* Be5Fe2Al4 (C2/m), +2.4% biaxial strain in the (001) plane: rSCAN volume 11.5 Å^3/atom
* Hf<sub>2</sub>ZrTiSe<sub>8</sub> (I-42m): LDA calculated direct band gap 0.239 eV
* LaAl3C3 (P63/mmc), at 6 GPa: GGA-PBEsol volume 12.8 Å^3/atom
* KLaSiS<sub>4</sub> (P2<sub>1</sub>/m), uniaxially strained by -1.5% along [100]: r²SCAN length of lattice vector a 6.513 Å, unit cell dimension b 6.640 Å, c lattice constant 8.762 Å, ρ 3.069 g/cm3, average nearest-neighbor distance 2.387 Å, shortest bond length from La to its first coordination sphere 2.886 Å [experiment: unstrained KLaSiS4 (monoclinic): density 3.127 g/cm³ (single crystal, from X-ray cell)]
* Ga<sub>2</sub>AlInO<sub>6</sub> (R3), under biaxial strain of -1% in the (0001) plane: HSE06@PBE calculated energy gap 4.16 eV
* Ge<sub>2</sub>Si<sub>3</sub>C<sub>3</sub>Sn<sub>2</sub> (P3m1): vdW-DF-C09 E<sub>f</sub> 0.27 eV/atom
* Rb<sub>2</sub>PdCl<sub>4</sub> (P4/mmm), under biaxial strain of +2.4% in the (001) plane: GGA-PBE calculated direct band gap 1.558 eV
* α-GaPO<sub>4</sub>, under biaxial strain of -1% in the (0001) plane: GGA-PBE calculated energy gap 4.45 eV [experiment: unstrained GaPO4 (P3121): band gap 7.1 eV]
* ZnC<sub>2</sub>Se<sub>2</sub> (Pc), in the unit cell of CdC<sub>2</sub>Se<sub>2</sub>: GGA-PBEsol average nearest-neighbor distance 1.837 Å, ⟨d⟩ from the Zn site to its 3 NNs 2.267 Å
* ZrO<sub>2</sub> (P4<sub>2</sub>/nmc): GW (G0W0@LDA) calculated direct band gap 5.872 eV [experiment: ZrO2 (tetragonal, P42/nmc): smallest direct gap 5.87 eV (film, nanostructure, 5 nm layers in Al2O3 nanolaminate, Al2O3 absorption subtracted, optical transmission and reflection)]
* Zn<sub>2</sub>TiGeO<sub>6</sub> (R3): MACE-MPA-0+D3(BJ) (machine-learned potential) lowest zone-centre optic mode frequency (negative when imaginary) 131.8 cm-1
* CoCu (P6<sub>3</sub>/mmc): revTPSS electronic density of states near the Fermi level (within about 0.2 eV) 0.723 states/eV per atom, mean carrier speed at the Fermi energy 4.062 10⁵ m/s, spin polarization near E<sub>F</sub> -55.81 %, maximum atom-resolved spin moment 1.602 Bohr magnetons
* ScAl3C3 (P63/mmc), -0.5% uniaxial strain along [0001]: r²SCAN (remark: without LO-TO splitting) top zone-centre optical mode 850 cm-1
* Cu<sub>3</sub>AgBr<sub>4</sub> (P-43m): GGA-PBEsol calculated direct band gap 0.278 eV
* Ge<sub>3</sub>Si<sub>8</sub>C (Cm): SCAN electronic density of states near the Fermi level (within about 0.4 eV) 0.054 states/eV per atom
* SrZrFe<sub>4</sub> (F-43m), NM calculation: RPBE electronic density of states near the Fermi level (within about 0.2 eV) 2.286 states/eV per atom
* SrLiSn (P6<sub>3</sub>/mmc), (0001) biaxial strain, ε<sub>∥</sub> = +1.5%, ε<sub>⊥</sub> = 0: LDA ΔE vs. the undeformed cell 3.676 meV per atom, mean in-plane stress σ<sub>∥</sub> (positive = tensile) 1.468 GPa
* CuPd2AuSn2 (P-3m1), at 7.5 GPa: PET-OMat-S (machine-learned potential) volume 16.6 Å^3/atom
* Sr<sub>2</sub>TiHfO<sub>6</sub> (P4mm): MACE-MPA-0 (machine-learned potential) lowest zone-centre optic mode frequency (negative when imaginary) -74.60 cm-1
* Te<sub>2</sub>P<sub>2</sub>O<sub>9</sub> (Cc), uniaxially strained by +1.5% along [100]: GGA-PBEsol (remark: doubtful) electron effective mass m* 2.46 m₀
* Ti<sub>7</sub>V (P-6m2), (0001) biaxial strain, ε<sub>∥</sub> = +2%, ε<sub>⊥</sub> = 0: GGA-PBEsol average nearest-neighbor distance 2.809 Å, shortest bond length from V to its first coordination sphere 2.718 Å, longest center-to-vertex distance in the V coordination polyhedron 2.932 Å
* CoPd<sub>3</sub>Ni<sub>2</sub>Si<sub>3</sub> (I-4m2): PET-OMat-S (machine-learned potential) E<sub>f</sub> -0.14 eV/atom
* NaBiTi2O6 (P4mm): MACE-MPA-0+D3(BJ) (machine-learned potential) (remark: doubtful: it relaxed to a cell whose proportions differ from the given one's by over 8%) lowest zone-centre optic mode frequency (negative when imaginary) 63.20 cm-1
* NiSi (Pmmn): GGA-PBE ρ 6.162 g/cm3, average nearest-neighbor distance 2.356 Å, length of lattice vector a 3.006 Å, unit cell dimension b 3.296 Å, c lattice constant 4.719 Å, minimum distance from Ni to any other atom 2.356 Å [experiment: a = 3.021 Å (synchrotron powder XRD, on the paper's own axes); NiSi (Pnma): density 5.99 g/cm³]